Q: What does LDA give for α-GeSe (Pnma) (-2.4% biaxial strain in the (100) plane)?
A: The volume is 20.4 Å³/atom.
Measurements on unstrained GeSe (Pnma) find a volume of 22.91 Å³/atom (diffraction).

Task: estimate the PET-OMAD-S (machine-learned potential) result for zinc blende BeS (F-43m).
Answer: volume 14.2 Å³/atom

Q: What does r2SCAN give for calcite-type MnCO3 ((10-10) plane strained biaxially by -1.5%)?
A: The volume is 10.0 Å³/atom.
Measurements on unstrained MnCO3 (R-3c) find a volume of 10.32 Å³/atom (diffraction).

Task: estimate the EAM (force field) result for AgPb3 (I4/mmm) (+0.75% biaxial strain in the (100) plane).
Answer: volume 26.8 Å³/atom

Task: estimate the LDA result for In5P2As2Sb (R3m).
Answer: volume 27.7 Å³/atom

Task: estimate the PBEsol result for PdSnSb2 (R3m).
Answer: volume 29.9 Å³/atom

Task: estimate the PBEsol result for Cs2Pt (P63/mmc) (remark: doubtful).
Answer: volume 35.4 Å³/atom

Task: estimate the PBE result for Pt4Co2Ge3 (Amm2) (-0.5% biaxial strain in the (001) plane).
Answer: volume 14.6 Å³/atom

Task: estimate the optB88-vdW result for NbP (I41md) (uniaxial strain ∥ [001]: +3%).
Answer: volume 16.5 Å³/atom

Q: What does PBEsol give for ScGaO3 (R32)?
A: The volume is 10.6 Å³/atom.

Q: What does PBE+D3(BJ) give for cubic Cs2SnBr6?
A: The volume is 35.9 Å³/atom.

Task: estimate the PW91 result for KNbO3 (Amm2).
Answer: volume 13.4 Å³/atom
Experiment gives KNbO3 (Amm2) a volume of 12.94 Å³/atom (diffraction).

Q: What does GFN1-xTB (tight binding) give for GeSi5 (P3m1) ((0001) plane strained biaxially by +1%)?
A: The volume is 22.7 Å³/atom.

Q: What does r2SCAN give for Ge6SeTe5 (Cm)?
A: The volume is 27.3 Å³/atom.

Q: What does PBEsol give for Ga6PAs5 (P3m1) (-1.2% biaxial strain in the (10-10) plane)?
A: The volume is 21.8 Å³/atom.

Q: What does PET-OMat-S (machine-learned potential) give for BaGaGeH (P3m1)?
A: The volume is 21.8 Å³/atom.

Q: What does EAM (force field) give for Co (Fm-3m)?
A: The volume is 11.3 Å³/atom.
As measured, Co (Fm-3m) has a volume of 11.17 Å³/atom (diffraction).

Q: What does PBE+U give for NaLiMn2F7 (Imm2)?
A: The volume is 14.1 Å³/atom.

Task: estimate the WC result for Rb2FBr (P4/mbm) (-0.5% uniaxial strain along [100]).
Answer: volume 29.4 Å³/atom

Q: What does PBE give for PdNiIn3 (P3m1) (uniaxial strain ∥ [11-20]: +0.75%)?
A: The volume is 19.8 Å³/atom.

Task: estimate the PBE result for ordered Hf0.4Zr0.6O2 (R-3m) (at 10 GPa).
Answer: volume 10.6 Å³/atom

Task: estimate the PBE result for ordered ZnS0.5Te0.5 (P63mc) (P3m1 ordered phase, 50% dissimilar pairs).
Answer: volume 24.6 Å³/atom

Q: What does optB86b-vdW give for YZrPt4 (F-43m)?
A: The volume is 18.0 Å³/atom.

Q: What does PBE give for B1 AgCl (initial structure: rock salt)?
A: The volume is 22.0 Å³/atom.
In the lab, it shows a volume of 21.33 Å³/atom (diffraction).